Simulation summary

Au2HgGeTe4 (I-42m) | AM05 | calculated band gap: 0.00 eV
K2NaBi (P63/mmc, hexagonal), -1% biaxial strain in the (0001) plane | r2SCAN | energy relative to the unstrained cell: 0.924 meV/atom | mean in-plane stress, positive in tension: -0.380 GPa
Mg2Cd4S3Se3 (Cm), on the lattice of Mg2Pb4S3Se3 | HISS | calculated smallest direct gap: 1.843 eV
Ag2Ni3Sn2 (R-3m, rhombohedral) | PBEsol | phonon-limited resistivity at 300 K: 12.1 μΩ cm
HfTiS2Se2 (P1) | SCAN+rVV10 | volume: 22.3 Å³ per atom
La3YSc4Sb4 (I4mm, tetragonal) | HISS | density of states within about 0.4 eV of the Fermi level: 0.615 states/eV per atom
TiPtCu (P4/nmm, tetragonal) | PBEsol | lowest optical phonon at the zone centre (negative if imaginary): 95.02 cm⁻¹
D019 Fe3Ga (P63/mmc, hexagonal), +0.8% uniaxial strain along [0001] | HSE06 | calculated band gap: 0.00 eV
CoRu3Ni4 (P4/mmm, tetragonal) | MACE-MPA-0 (machine-learned potential) | bulk modulus: 246 GPa
AgMnInTe3 (P1, triclinic) | r2SCAN | calculated band gap: 0.87 eV
ordered Sn0.5Ge0.5N (I-42d, tetragonal) | r2SCAN (remark: without LO-TO splitting) | highest zone-center phonon: 798 cm⁻¹
scrutinyite (PbO2), +1% uniaxial strain along [100], other dimensions held | r2SCAN | energy relative to the unstrained cell: 0.840 meV/atom | uniaxial stress, positive in tension: 1.948 GPa
Ag2Zr2Zn (I4/mmm, tetragonal) | N12 | formation energy: -0.09 eV per atom
CSi13 (R3m, rhombohedral) | r2SCAN | density: 2.380 g/cm³ | mean distance to the nearest neighbour: 2.256 Å | lattice constant a: 3.756 Å | lattice constant c: 64.63 Å | mean distance from the C site to its 4 nearest neighbours: 2.157 Å
SrHg2Al2 (I4/mmm, tetragonal) | MACE-MPA-0 (machine-learned potential) | bulk modulus: 53 GPa
Al2O3 (R3m) | GLLB-SC | calculated smallest direct gap: 7.402 eV; vs lab value: Al2O3 (R-3c): band gap = 8.8 eV
La2Ag4ZnIn3 (Amm2) | HSE06 (remark: doubtful) | density of states within about 0.2 eV of the Fermi level: 0.479 states/eV per atom
PbMgZn2Se2Te2 (Cm, monoclinic), on the lattice of PbZn2CdSe2Te2 | PET-OMat-S (machine-learned potential) (remark: doubtful: this method may have relaxed the cell to another structure than the given one; without LO-TO splitting) | highest zone-center phonon: 293 cm⁻¹
RuO2 (P42/mnm), +2.25% shear strain between [100] and [001] | PBEsol | electron-phonon coupling constant λ: 0.878 | electrons' mean free path at 300 K: 4.345 nm
CaMg2H6 (P4/mmm, tetragonal), +1.6% biaxial strain in the (110) plane | LDA | volume: 11.5 Å³ per atom
AlPtNiZn (I-4m2) | LDA | density of states within about 0.2 eV of the Fermi level: 0.343 states/eV per atom | mean Fermi velocity: 7.139 10⁵ m/s
Be2Pb3S3Se2 (R-3m, rhombohedral) | r2SCAN (remark: without LO-TO splitting) | highest zone-center phonon: 363 cm⁻¹
Y2Ru2Zn (Immm) | r2SCAN | lowest optical phonon at the zone centre (negative if imaginary): 105.1 cm⁻¹
Li2CsCl3 (Immm), on the lattice of Li2TlCl3 | HSE06 | lowest optical phonon at the zone centre (negative if imaginary): -50.62 cm⁻¹
cotunnite HfO2 (Pnma), +1.2% biaxial strain in the (001) plane | MS-B86bl | volume: 10.1 Å³ per atom; vs lab value: unstrained HfO2 (P21/c): volume = 11.53 Å³/atom (diffraction)
V2Ru5Ir (Amm2, orthorhombic) | PET-MAD-S 1.6 (machine-learned potential) | formation energy: -0.25 eV per atom
Co7Cu (Fm-3m, cubic) | LDA (VWN) | density of states within about 0.2 eV of the Fermi level: 1.229 states/eV per atom | spin polarisation near the Fermi level: -72.87 % | largest spin moment on one atom: 1.640 μB
Ta4CoSi (I422) | BLYP | density of states within about 0.2 eV of the Fermi level: 0.897 states/eV per atom
NbMn4Cd (F-43m, cubic) | r2SCAN | formation energy: 0.13 eV per atom
antifluorite Li2O, +1.6% biaxial strain in the (110) plane | LDA | energy relative to the unstrained cell: 2.451 meV/atom | mean in-plane stress, positive in tension: 3.054 GPa
RbK2P (Fm-3m, cubic) | r2SCAN (remark: without LO-TO splitting) | highest zone-center phonon: 138 cm⁻¹
Y2AuCu3 (P4mm, tetragonal) | LDA | density of states within about 0.2 eV of the Fermi level: 0.409 states/eV per atom